Within PBEsol, a two-dimensional (2D) nanosheet of ordered W0.5Mo0.5O3 (strained +1% along both in-plane axes) (remark: doubtful) is found to have an E_vac − E_CBM of 7.6 eV. Within MS2, ordered Hf0.75Zr0.25O2 (P-4m2, no. 115) (ε_biax = +2.4% in the (001) plane) is found to have an electron band mass of 0.89 m_0. Within LDA, TaWCrC (P-3m1) (+2.4% uniaxial strain along [0001]) is found to have a volume per atom of 13 Å3/atom. Within vdW-DF-C09, AlB7N8 (Cm, no. 8) (at a pressure of 4 GPa) is found to have a calculated lowest direct bandgap of 1.917 eV. Cd3Zn3S5Se (P3m1, no. 156) was studied in PET-OMat-S (machine-learned potential), where its C44 equals 20.21 GPa. KScZr2O6 (Pmm2, no. 25) (at a pressure of 12 GPa) was studied in r2SCAN, where its electron band mass equals 0.84 m_0. BaPbHfZrO6 (Pmmm, no. 47) (uniaxial strain ∥ [010]: -2%) was studied in r2SCAN, where its electron band mass equals 0.62 m_0. W2NbC3 (Immm, no. 71) was studied in PET-OMAD-S (machine-learned potential), where its bulk modulus B equals 331 GPa. Within r2SCAN, MgSn2CdS4 (Cmmm, no. 65) (at a pressure of 2 GPa) is found to have a volume per atom of 21 Å3/atom. Within PET-OMat-S (machine-learned potential), Cd2Hg2ZnS5 (Imm2) is found to have a volume per atom of 25 Å3/atom. ε-FeSi was studied in r2SCAN, where its volume per atom equals 11 Å3/atom. Within SCAN, a two-dimensional (2D) nanosheet of Hf2TiS3Se3 (strained +2% along both in-plane axes) (remark: doubtful) is found to have a valence band maximum below the vacuum level of 6.2 eV. NbTiMoN3 (Amm2, no. 38) (+1.6% (001) biaxial strain, out-of-plane dimension fixed) was studied in optB88-vdW, where its density of states N(E) averaged over approximately EF ± 0.2 eV equals 0.116 states/eV per atom, its E_strained − E_unstrained equals 12.83 meV atom⁻¹ and its half-trace of the in-plane stress tensor (compression negative) equals 12.07 GPa. Within PBE, a two-dimensional (2D) nanosheet of CuAlI4 (strained +1% along both in-plane axes) is found to have a directionally averaged hole effective mass (harmonic mean) of 0.892 m_0, an E_strained − E_unstrained of 1.170 meV atom⁻¹ and an average in-plane stress (tensile positive) of 0.389 N/m. Within rVV10, Fe4Co3Ni (I4/mmm, no. 139) (ε_biax = +1.2% in the (100) plane) is found to have a density of states N(E) averaged over approximately EF ± 0.2 eV of 1.097 states/eV per atom, a spin polarization near EF of -72.70 % and a maximum local spin moment of 2.739 μ_B. cubic Laves phase Au2Pb (ε_biax = +1.2% in the (110) plane) was studied in LDA (remark: without LO-TO splitting), where its highest-frequency Γ mode without LO–TO splitting equals 206 cm-1. kesterite Cu2ZnSnSe4 (I-4) was studied in LDA, where its volume per atom equals 22 Å3/atom. In the lab, Cu2ZnSnSe4 (I-42m) shows a volume of 22.93 Å³/atom (diffraction). Within LDA, SnO2 (P42/nmc) (remark: without LO-TO splitting) is found to have a highest-frequency Γ mode without LO–TO splitting of 720 cm-1. When SnO2 (rutile, P42/mnm) is measured, the highest zone-centre phonon is 776 cm⁻¹ (single crystal, B2g, Raman). ordered Sc0.5Al0.5N (P3m1, no. 156) was studied in r2SCAN, where its volume per atom equals 12 Å3/atom. Within r2SCAN, GaIn2BN4 (Pm, no. 6) is found to have a directionally averaged hole effective mass (harmonic mean) of 0.330 m_0. La2NiO4 (Fmmm) (+4.5% shear strain between [001] and [110]) was studied in PBEsol, where its magnetization M equals 0.0 Bohr magnetons per atom. Within PBE+U, Gd2HgSi3 (P6/mmm, no. 191) is found to have an a-axis lattice constant of 8.403 angstrom and a unit-cell parameter c of 4.143 angstrom. Within HSE06@PBE, ordered W0.75Mo0.25O3 (I4mm, no. 107) is found to have a calculated lowest direct bandgap of 2.002 eV. In3AlAs4 (Pm) was studied in r2SCAN, where its electron band mass equals 0.05 m_0. Within LDA, In3Al3P2Sb4 (P3m1, no. 156) (remark: doubtful: it includes the strain energy of another functional's geometry) is found to have a formation energy per atom of -0.2 eV per atom. A two-dimensional (2D) nanosheet of Mn2PSbS6 (at the lattice parameters of Mn2PAsS6) was studied in PBE, where its maximum local spin moment equals 2.050 μ_B. Pt7PdGeSi7 (Pm, no. 6) was studied in rev-vdW-DF2 (remark: doubtful: it includes the strain energy of another functional's geometry), where its formation energy per atom equals -0.6 eV per atom. Within r2SCAN, PtNi2 (P-3m1, no. 164) is found to have a magnetization M of 0.6 Bohr magnetons per atom. SiO2 (Fddd, no. 70) (ε_biax = -0.5% in the (001) plane) was studied in non-SCC DFTB (tight binding), where its E_strained − E_unstrained equals 0.278 meV atom⁻¹ and its half-trace of the in-plane stress tensor (compression negative) equals -0.681 GPa. Within PBEsol, Cs2SiF6 (Fm-3m, no. 225) ([111] axis strained by +2%, remaining dimensions unchanged) is found to have an εs of 6. MoFePt2 (Pmmm, no. 47) was studied in EAM (force field), where its bulk modulus B equals 218 GPa. Within r2SCAN, W5Mo2C7 (Cm, no. 8) (uniaxial strain ∥ [001]: +2.4%) is found to have an a-axis lattice constant of 7.553 angstrom, a b lattice parameter of 2.896 angstrom, a unit-cell parameter c of 13.50 angstrom, a crystal density of 13.45 g/cc, an average nearest-neighbour interatomic distance of 2.187 angstrom and a shortest center-to-vertex distance in the C coordination polyhedron of 2.184 angstrom.